Calculated properties

formula; symmetry; system; theory; remark; atomic volume [Å³/atom]; observed
rock salt PbTe; -; under 1 GPa pressure; GFN1-xTB (tight binding); -; 29.9; PbTe (Fm-3m) at ambient pressure: volume 33.61 Å³/atom (298 K, diffraction)
Rh2SrP2; I4/mmm, tetragonal; -; DFT (LDA); -; 17.5; -
BaLiAs; P-6m2, hexagonal; under 1 GPa pressure; DFT-PBEsol; -; 25.8; -
SrCAs2; R-3m; -; DFT-r2SCAN; -; 34.1; -
ordered K0.25Na0.75F; Pm-3m, cubic; -; PET-OMAD-S (machine-learned potential); -; 14.5; -
ordered Ga0.5Al0.5P; R3m, rhombohedral; -; DFT-PBEsol; -; 20.3; -
rhombohedral LaGaO3; R-3c; -; DFT-r2SCAN; -; 11.8; volume 11.91 Å³/atom (diffraction)
HgSrO2; R-3m, rhombohedral; -; DFT (LDA); -; 19.0; HgSrO2 (P3221): volume 20.14 Å³/atom (diffraction)
1T-SnS2; -; ε_biax = -2% in the (0001) plane; PBE+D3; -; 22.8; -
YRbS2; R-3m, rhombohedral; -; DFT-PBEsol; -; 26.4; volume 26.95 Å³/atom (302 K, diffraction)
AlSb; -; ε_[001] = +3%, uniaxial; DFT-PBEsol; -; 29.5; unstrained AlSb (F-43m): volume 28.86 Å³/atom (diffraction)
InCuTi2; I4/mmm, tetragonal; -; MACE-MPA-0 (machine-learned potential); -; 17.0; -
Ag2PtIr; P4/mmm, tetragonal; -; DFT-PBEsol; -; 15.5; -
ordered Sn0.25Si0.25Ge0.5; P-4m2, tetragonal; -; GFN1-xTB (tight binding); -; 25.2; -
Ruddlesden-Popper TiSr2O4; I4/mmm, tetragonal; ε_[001] = -0.5%, uniaxial; rigid-ion Morse (force field); -; 13.8; unstrained TiSr2O4 (I4/mmm): volume 13.58 Å³/atom (diffraction)
ilmenite-type TiCdO3; -; -; optB88-vdW; -; 12.1; volume 11.85 Å³/atom (diffraction)
InTe; Fm-3m; -1% biaxial strain in the (111) plane; DFT-r2SCAN; -; 29.9; unstrained InTe (Fm-3m): volume 29.22 Å³/atom (diffraction)
NbTaSi; P3m1, trigonal; -; DFT-PBE; -; 17.8; -
tetragonal PbTiO3; P4mm; -1% biaxial strain in the (001) plane; PET-OMat-S (machine-learned potential); doubtful: it relaxed to a cell whose proportions differ from the given one's by over 8%; 14.0; unstrained PbTiO3 (P4mm): volume 12.66 Å³/atom (90 K, diffraction)
NaCl-type RbBr; -; -; DFT (LDA); -; 37.1; volume 40.65 Å³/atom (diffraction)
ordered W0.5Mo0.5N; P-6m2, hexagonal; -; DFT-r2SCAN; -; 10.2; -
Ag2SiO3; Cmcm, orthorhombic; -; PET-OMAD-S (machine-learned potential); -; 14.2; Ag2SiO3 (P212121): volume 13.35 Å³/atom (diffraction)
B3 BeTe; -; ε_biax = +1.2% in the (110) plane; PBE+D4; -; 22.3; -
B2 W0.5Mo0.5; -; -; DFT-PBE; -; 16.0; -
ZnTe; F-43m; at 0.5 GPa; bond-order (force field); -; 27.2; ZnTe (F-43m) at ambient pressure: volume 28.22 Å³/atom (diffraction)
bct In; -; under 1 GPa pressure; DFT (LDA); -; 24.1; In (I4/mmm) at ambient pressure: volume 25.49 Å³/atom (diffraction)
galena (PbS); Fm-3m; at 3 GPa; LAK; -; 26.7; PbS (Fm-3m) at ambient pressure: volume 26.06 Å³/atom (250 K, diffraction)
HfNbCN; P4/mmm, tetragonal; -; DFT-PBEsol; -; 11.2; -
Be2Ta; Fd-3m, cubic; -; PET-MAD-S 1.6 (machine-learned potential); -; 11.4; -
Rb; Im-3m, cubic; under 2 GPa pressure; PET-OMAD-S (machine-learned potential); -; 58.3; Rb (Im-3m) at ambient pressure: volume 88.23 Å³/atom (77 K, diffraction)
hexagonal MoP; -; -; DFT-r2SCAN; -; 14.4; volume 14.35 Å³/atom (diffraction)
h-ScN; P63/mmc; -; BLYP; -; 14.0; ScN (Fm-3m): volume 10.94 Å³/atom (diffraction)